Q: What does LAK give for Mo1 Se2 Te2 W1 (#187)?
A: The theoretical E_g is 0.44 eV.

Q: What does PBEsol give for NbP (niobium monophosphide) (#109) (+1% biaxial strain in the (100) plane)?
A: The theoretical E_g is 0.00 eV.
When unstrained NbP (non-centrosymmetric tetragonal, I41md) is measured, the band gap is 0 eV (metallic, no gap).

Task: estimate the LDA (VWN) result for ordered AlSe0.5S0.5 (#160).
Answer: theoretical E_g 1.16 eV

Q: What does PBEsol give for ordered W0.375Mo0.625N (#156) (at 6 GPa)?
A: The theoretical E_g is 0.00 eV.

Q: What does HSE06 give for the cadmium mercury zinc selenide Cd3Hg3Zn2Se8 (#35)?
A: The theoretical E_g is 1.08 eV.

Task: estimate the rVV10 result for PdGe (palladium monogermanide) (#194).
Answer: theoretical E_g 0.00 eV

Q: What does HSE06 give for cinnabar-type mercury(II) telluride (at 1 GPa)?
A: The theoretical E_g is 0.79 eV.
Experimentally, HgTe (F-43m) at ambient pressure has a band gap of 0 eV (a semimetal, at an unstated temperature).

Task: estimate the HSE06@PBE result for Be2 S1 Te3 Zn2 (#8) (+1% biaxial strain in the (001) plane).
Answer: theoretical E_g 2.14 eV

Q: What does PBE+D3(BJ) give for CuC5N3H4S (#4) (at 2 GPa)?
A: The theoretical E_g is 1.22 eV.

Q: What does rSCAN give for CaPbTi2O6 (P4/mmm)?
A: The theoretical E_g is 2.31 eV.

Q: What does PBE+D3(BJ) give for Al2Te3 (dialuminum tritelluride) (#164)?
A: The theoretical E_g is 0.00 eV.
Experiment gives Al2Te3 (phase not stated) a band gap of 2.4 eV.

Task: estimate the PBEsol result for As1 Bi3 Se1 Te5 (#8).
Answer: theoretical E_g 0.20 eV